DFT results

compound & space group & system & theory & remark & result & measured \\
\hline
LiAg2SbSe4 & I-4 & - & rSCAN & - & calculated widest gap near the Fermi level 0.777 eV; calculated gap between filled and empty levels 0.573 eV & - \\
rhombohedral Y$_2$Sc$_2$GaN$_5$ & R3m & lead substitutional on scandium (site 2 of 2), 1/6 substitution & TPSSh & - & calculated widest gap near the Fermi level 0.662 eV; net spin moment of the cell 1 μB; largest spin moment on one atom 0.229 μB & - \\
trigonal Sn$_2$Sb$_2$Te$_5$ & P-3m1 & bismuth substitutional on antimony, 1/8 substitution & rMGGAC & - & calculated widest gap near the Fermi level 0.431 eV; calculated gap between filled and empty levels 0.431 eV & - \\
zinc-blende boron monophosphide & F-43m & - & rSCAN & - & calculated widest gap near the Fermi level 1.426 eV; calculated gap between filled and empty levels 1.426 eV & band gap = 2.0 eV (300 K) \\
monoclinic KC$_2$N$_2$I & C2/m & - & r2SCAN+D3(BJ)-ATM & - & calculated widest gap near the Fermi level 4.718 eV; calculated gap between filled and empty levels 4.718 eV & - \\
AgGaSe2 & P-4m2 & neutral Ar interstitial, 32-atom cell & HSEsol & - & calculated widest gap near the Fermi level 0.834 eV; calculated gap between filled and empty levels 0.834 eV & undoped AgGaSe2 (I-42d): band gap = 1.83 eV \\
trigonal HgZn$_2$SSe$_2$ & P3m1 & lithium substitutional on mercury, 1/4 substitution & r2SCAN50 & doubtful & calculated widest gap near the Fermi level 2.922 eV; net spin moment of the cell 0.000 μB; largest spin moment on one atom 0.000 μB & - \\
orthorhombic MgV$_2$O$_5$ & Cmcm & cadmium substitutional on vanadium, with 8.33% cadmium & DD-RSH-CAM & doubtful & calculated widest gap near the Fermi level 2.330 eV & - \\